Simulation summary

[r2SCAN meta-GGA] rhombohedral HoFe₂Al [R3̄m]: formation energy = -0.22 eV atom⁻¹
[r2SCAN meta-GGA] natroxalate (disodium oxalate), (001) surface: surface energy per unit area = 0.32 J/m²
[r2SCAN meta-GGA] monoclinic TaV₅C₄ [C2/m]: G-modulus = 122 GPa, elastic modulus = 314 GPa
[r2SCAN+rVV10] Ba2GeTe2Se2 [P21/m]: formation energy = -1.45 eV atom⁻¹
[r2SCAN, Reuss's bound at 300 K] hexagonal Mn₄Sb₃As [P6̄m2]: r2SCAN Reuss-averaged bulk modulus at 300 K = 50.0 GPa
[r2SCAN meta-GGA] Sc3Ni2Zn3 [P-62m], (10-11) surface, no spin: surface energy per unit area = 1.48 J/m²
[r2SCAN meta-GGA] rock-salt LaTe [Fm-3m], (100) surface: work function φ = 2.80 eV
[a photovoltaic cell's simulation (drift-diffusion, with HSE06's gap and AMSET on r2SCAN's bands)] rhombohedral CdInSbTe [R3m]: power conversion efficiency under 638 nm laser illumination = 10.6 %, fill factor (FF) under a 638 nm laser = 67 %, zero-bias spectral responsivity (SR) at a laser wavelength of 638 nm = 444 mA/W, open-circuit photovoltage under laser excitation at 638 nm = 0.36 V
[r2SCAN meta-GGA] monoclinic Rb₈Co₃O₈ [C2/m] (remark: the magnetic order is undecided): maximum local magnetic moment = 2.57 μ_B, spontaneous magnetization = 0.00 T, E(lowest non-FM order) − E(FM) = 0.0 meV per magnetic atom
[the RPA on a second structure type (on r2SCAN's orbitals)] rhombohedral KScTe₂ [R3̄m]: RPA relative energy of the chalcopyrite phase = 224 meV/atom, absolute value of ΔE_RPA relative to the chalcopyrite-type structure = 224 meV/atom
[HSE06 hybrid DFT] trigonal CaZn₂N₂ [P3̄m1]: computed minimum vertical gap between the valence and conduction bands = 1.95 eV [lab value: band gap 1.8 eV (trigonal P-3m1, powder, 300 K, diffuse reflectance)]
[r2SCAN meta-GGA] Er2Fe2Ge2C [C2/m]: mass density = 8.88 g/cm^3, energy above the convex hull of competing phases = -43 meV/atom, N(E_F) = 0.27 per eV per atom
[r2SCAN+rVV10] trigonal Ge₂Te₃ [P3̄1m]: G-modulus = 13 GPa, elastic modulus = 35 GPa
[r2SCAN+U] CuMn2(PO4)3 [P-1]: formation energy = -2.09 eV atom⁻¹
[derived from the RPA on formation and cohesion (on r2SCAN's orbitals)] orthorhombic ScTaC [Pmmn]: mass-specific heat of formation −ΔH_f/m from the RPA = 0.768 kJ/g
[r2SCAN meta-GGA] tetragonal HgBeS₂ [I4̄2d]: mass density = 5.92 g/cm^3, energy above the convex hull of competing phases = 45 meV/atom, cohesive energy = 3.23 eV atom⁻¹
[derived from G₀W₀@HSE06] BiAlS3 [P21/m]: G0W0 correction to the HSE06 band gap = 0.38 eV
[r2SCAN meta-GGA] low-temperature Mn₄Al₁₁: magnetic moment increase Δμ/μ under 1% tensile volumetric strain = 3.53 %
[r2SCAN+U] monoclinic Mg₅VO₆ [P2/m]: bulk modulus K = 170 GPa
[AFQMC on the volume (with the RPA's size correction)] wurtzite zinc telluride: bulk modulus from auxiliary-field quantum Monte Carlo = 52.3 GPa, volume from auxiliary-field quantum Monte Carlo = 28.38 Å3/atom, volume correction ΔV/V from AFQMC = -0.7 % [lab value: volume 27.59 Å³/atom (diffraction); ZnTe (zincblende, F-43m): bulk modulus 51 GPa]
[HSE06 hybrid DFT] orthorhombic MgFeCrO₄ [Imma]: computed band gap = 2.73 eV
[r2SCAN meta-GGA] Mn₃SnN antiperovskite: G-modulus = 59 GPa, elastic modulus = 145 GPa
[BEEF-vdW] β-silylpotassium [Pnma], compare: mixture (remark: relaxed again to a volume 9% larger than its try's): energy of formation ΔE_f at the BEEF-vdW level = -0.145 eV atom⁻¹, formation energy uncertainty from the BEEF-vdW ensemble = 0.092 eV atom⁻¹, ensemble spread of the energy of decomposition into competing phases = 21 meV/atom, fraction of the ensemble in which it is lower in energy than the mixture of competing phases = 24 %
[the RPA on formation and cohesion (on r2SCAN's orbitals)] Sr7Zr(BO3)6 [R-3]: cohesive energy E_coh from ACFDT-RPA = 6.10 eV atom⁻¹